Simulation summary

aragonite-type neodymium orthoborate, at a pressure of 3 GPa
functional: MACE-MPA-0 (machine-learned potential)
average volume per atom: 11.7 Å³/atom
measured: NdBO3 (Pnma) at ambient pressure: volume = 11.73 Å³/atom (diffraction)

ordered AgCl0.25I0.75 [P3m1, trigonal]
functional: PBE+D3(BJ)
average volume per atom: 29.4 Å³/atom

WC-type MoN [P-6m2], +2% uniaxial strain along [1-100], other dimensions held
functional: r²SCAN
remark: without LO-TO splitting
ω_max(Γ): 483 cm-1

Cs2LiPb3I9 [P-3m1]
functional: revPBE
remark: doubtful: it includes the strain energy of another functional's geometry
formation energy from the elements: -0.92 eV per atom

4H-silicon carbide [P63mc, hexagonal], biaxially strained by +1% in the (11-20) plane
functional: PBE0@PBE
theoretical Eg (direct): 4.983 eV
measured: unstrained SiC (3C, F-43m): smallest direct gap = 6.0 eV (298 K)

NbVMoO8 [Cm], +2% uniaxial strain along [001]
functional: r²SCAN
hole eff. mass (directional harmonic avg.): 2.126 m_e
strain energy per atom: 1.528 meV per atom
uniaxial stress (tension positive): 2.050 GPa

zinc chloride (ZnCl2), free-standing 2D crystal
functional: HSE06@PBE
theoretical electronic band gap: 6.10 eV

ordered MoS0.5Se0.75Te0.75 [P3m1, trigonal]
functional: PBE+D3(BJ)
a: 3.324 Å
c: 25.87 Å
mass density: 7.163 g/cm³
average distance from each atom to its closest neighbor: 2.539 Å

ZrHf2C3 [Cmcm, orthorhombic]
functional: GGA-PBE
density of states N(E) averaged over approximately EF ± 0.4 eV: 0.141 states/eV per atom
total energy with respect to the I4/mmm-ordered phase: 0.163 meV per atom

ScGaAl2N4 [P3m1]
functional: LDA
average volume per atom: 11.4 Å³/atom

GaIn5Te2Se4, free-standing 2D crystal
functional: HSE06+D3(BJ)
remark: doubtful
electron affinity: 4.06 eV

Pt3TeSSe4 [Cm], at 1 GPa
functional: r2SCAN+D3(BJ)
theoretical electronic band gap: 0.00 eV

BiAsSe2Te [R3m, rhombohedral]
functional: PBEsol+D3
average volume per atom: 25.6 Å³/atom

ordered ReS0.5Te1.5 [P3m1, trigonal]
functional: MACE-MPA-0 (machine-learned potential)
remark: doubtful: it includes the strain energy of another functional's geometry
formation energy from the elements: 0.11 eV per atom

MnO2 [P42nm], at 8 GPa
functional: r²SCAN
dilatation ΔV/V: -2.888 %

Ti3NbO8 [C222, orthorhombic]
functional: SevenNet-0 (machine-learned potential)
average volume per atom: 12.2 Å³/atom

hcp silver
functional: LDA
density of states N(E) averaged over approximately EF ± 0.2 eV: 0.294 states/eV per atom
mean magnitude of the group velocity on the Fermi surface: 12.94 10⁵ m/s

thortveitite-type cadmium pyroarsenate [C2/m, monoclinic]
functional: PET-MAD-S 1.6 (machine-learned potential)
average volume per atom: 13.7 Å³/atom
measured: volume = 13.55 Å³/atom (293 K, diffraction)

hcp lanthanum [P63/mmc, hexagonal], uniaxial [11-20] strain of -2.4%
functional: BLYP
theoretical electronic band gap: 0.00 eV
measured: unstrained La (phase not stated): band gap = 0 eV (a metal, no gap)

In3NAsSb [P3m1, trigonal]
functional: GGA-PBEsol
mass density: 6.053 g/cm³
average distance from each atom to its closest neighbor: 2.446 Å
a: 4.106 Å
c: 20.87 Å

ordered Hf0.5Zr0.5Se2, free-standing 2D crystal, uniaxial ΔL/L0 = +1.2% along the in-plane direction orthogonal to a shortest lattice vector
functional: GGA-PBE
hole eff. mass (directional harmonic avg.): 0.170 m_e

AgLiCl2 [P4/mmm, tetragonal]
functional: GGA-PBE
remark: without LO-TO splitting
ω_max(Γ): 193 cm-1

β-Nb2N [P-31m], +1.2% biaxial strain in the (0001) plane
functional: GGA-PBEsol
theoretical electronic band gap: 0.00 eV
measured: unstrained Nb2N (phase not stated): band gap = 0 eV (a metal, no gap)

Nb2Li16N8O [R-3, rhombohedral]
functional: GGA-PBE
electron effective mass m*: 1.03 m_e